DFT results

Task: estimate the SCAN result for KInHf2O6 (P4/mmm, #123) (remark: doubtful: it includes the strain energy of another functional's geometry).
Answer: energy of formation -2.80 eV per atom

Task: estimate the MACE-MPA-0 (machine-learned potential) result for TaNbN2 (P3m1).
Answer: energy of formation -1.10 eV per atom

Task: estimate the vdW-DF-cx result for Fe2GaSb (Pmn21, #31) (remark: doubtful: it includes the strain energy of another functional's geometry).
Answer: energy of formation 0.08 eV per atom

Task: estimate the DFT-PBEsol result for ordered Zr0.25Hf0.75Si (Pm, #6).
Answer: energy of formation -0.95 eV per atom

Task: estimate the DFT (r2SCAN) result for Sr2MgWSe6 (I4/m, #87) (remark: doubtful: it includes the strain energy of another functional's geometry).
Answer: energy of formation -1.17 eV per atom

Task: estimate the DFT-PBE result for TlAgNiF4 (I4mm, #107) (remark: doubtful: it includes the strain energy of another functional's geometry).
Answer: energy of formation -1.43 eV per atom

Q: What does DFT-PBE give for KLaSn2O6 (I-42m, #121)?
A: The energy of formation is -2.09 eV per atom.

Q: What does PBE+U give for Rb2Fe2O3 (Pnma, #62)?
A: The energy of formation is -1.54 eV per atom.

Task: estimate the DFT (r2SCAN) result for PtNiSi2 (Pm, #6).
Answer: energy of formation -0.58 eV per atom

Q: What does PET-OMAD-S (machine-learned potential) give for InAl5P6 (Cm)?
A: The energy of formation is -0.50 eV per atom.

Q: What does DFT (LDA) give for InGaAlSb3 (P3m1) (remark: doubtful: it includes the strain energy of another functional's geometry)?
A: The energy of formation is -0.10 eV per atom.

Task: estimate the DFT-PBE result for Sn5Pb4Si (R3m).
Answer: energy of formation 0.18 eV per atom

Q: What does DFT-PBEsol give for GeTeO4 (Cmmm)?
A: The energy of formation is -1.16 eV per atom.

Q: What does DFT-PBEsol give for NbWMoSi6 (Fmm2, #42)?
A: The energy of formation is -0.54 eV per atom.

Q: What does DFT-PBE give for MgCuO2 (P-6m2, #187)?
A: The energy of formation is -1.59 eV per atom.

Task: estimate the DFT-PBE result for ordered Hf0.25Zr0.75S2 (P-4m2, #115).
Answer: energy of formation -1.34 eV per atom

When VN (Fm-3m) is measured, the formation enthalpy is -217.1 kJ/mol (combustion calorimetry).
Task: estimate the DFT-PBE result for rock-salt vanadium mononitride.
Answer: energy of formation -1.00 eV per atom

Task: estimate the PET-OMAD-S (machine-learned potential) result for Ca3SnS (Pm-3m).
Answer: energy of formation -1.16 eV per atom

Q: What does rVV10 give for SrCdPF (P4/nmm, #129)?
A: The energy of formation is -1.89 eV per atom.

Q: What does SCAN give for ordered Al0.25In0.75Sb (Cm, #8) (remark: doubtful: it includes the strain energy of another functional's geometry)?
A: The energy of formation is -0.17 eV per atom.

Task: estimate the PET-MAD-S 1.6 (machine-learned potential) result for MoRu (R-3m, #166).
Answer: energy of formation 0.16 eV per atom

Task: estimate the PET-OMat-S (machine-learned potential) result for Ba2ZrS4 (I4/mmm).
Answer: energy of formation -1.91 eV per atom

Q: What does DFT-PBEsol give for CrVO4-type PVO4 (Cmcm, #63) (ferromagnetic configuration)?
A: The energy of formation is -2.31 eV per atom.

Task: estimate the DFT-PBE result for TaNb2N3 (P-62m).
Answer: energy of formation -1.12 eV per atom

Task: estimate the DFT-PBE result for Ho2Cr12As7 (Pm, #6).
Answer: energy of formation -0.26 eV per atom

Q: What does PBE+U give for PbFeNb2O7 (Cmc21, #36)?
A: The energy of formation is -2.46 eV per atom.

Task: estimate the DFT-PBE result for TiRu3Al6 (Amm2, #38) (remark: doubtful: it includes the strain energy of another functional's geometry).
Answer: energy of formation -0.53 eV per atom

Task: estimate the PET-MAD-S 1.6 (machine-learned potential) result for SrMgBr4 (P4/mmm, #123).
Answer: energy of formation -1.96 eV per atom

Task: estimate the r²SCAN+D3(BJ) result for Bi4Ge (I4/mmm, #139) (remark: doubtful: it includes the strain energy of another functional's geometry).
Answer: energy of formation 0.28 eV per atom

Task: estimate the SevenNet-l3i5 (machine-learned potential) result for PtCuAl4 (P4/mmm, #123).
Answer: energy of formation -0.41 eV per atom

Q: What does DFT (LDA) give for Ag2AuSn (P3m1, #156)?
A: The energy of formation is 0.08 eV per atom.

Q: What does revPBE give for In2GeSiO7 (Cm, #8) (remark: doubtful: it includes the strain energy of another functional's geometry)?
A: The energy of formation is -1.74 eV per atom.